First-principles data

formula  space group  system  lab value  functional  remark  result
Sr3GeO  Pnma  +0.75% biaxial strain in the (001) plane  -  PBEsol  -  conduction-band effective mass 0.13 m_e
tetragonal BaMn2As2 (barium manganese arsenide)  I4/mmm, tetragonal  -  a = 4.163, c = 13.448 Å (ThCr2Si2-type tetragonal, powder X-ray diffraction)  PBEsol  -  length of lattice vector a 4.010 angstrom; lattice constant c 13.02 angstrom; volumetric mass density 6.298 g cm⁻³; average nearest-neighbor distance 2.636 angstrom; shortest Ba–neighbor distance in the first coordination shell 3.385 angstrom; maximum distance from Ba to its first-shell neighbors 4.010 angstrom
tetragonal LaMnSb2  P4/nmm, tetragonal  cell parameters taken from YMnSb2  -  r2SCAN  -  calculated bandgap 0.00 eV
monoclinic CaSF  C2/m, monoclinic  -  -  SevenNet-0 (machine-learned potential)  without LO-TO splitting  highest phonon wavenumber at q = 0 (without LO–TO splitting) 488 cm^-1
tetragonal ScRuZn5  P4/mmm, tetragonal  -  -  r2SCAN  -  single-crystal elastic constant C33 120.9 GPa; single-crystal elastic constant C44 35.72 GPa; ν (Hill average) 0.357; speed of sound (longitudinal, polycrystalline) 4.445 km s⁻¹; shear sound speed (polycrystalline) 2.093 km s⁻¹; Debye temperature ΘD from the average sound velocity 274.9 K
cubic Ti7Te  Fm-3m, cubic  at 12 gigapascals  -  HSE06  -  density of states N(E) averaged over approximately EF ± 0.2 eV 0.882 states/eV per atom
orthorhombic TaCo  Pnma, orthorhombic  -  -  PET-OMat-S (machine-learned potential)  -  G_Hill 75.72 GPa; Hill Young's modulus EH 204.1 GPa; ν (Hill average) 0.347; speed of sound (longitudinal, polycrystalline) 4.833 km s⁻¹; shear sound speed (polycrystalline) 2.337 km s⁻¹; Debye temperature ΘD from the average sound velocity 321.7 K
rhombohedral MgAl2GeO6  R3, rhombohedral  -  -  optPBE-vdW  -  calculated minimum direct band gap 4.240 eV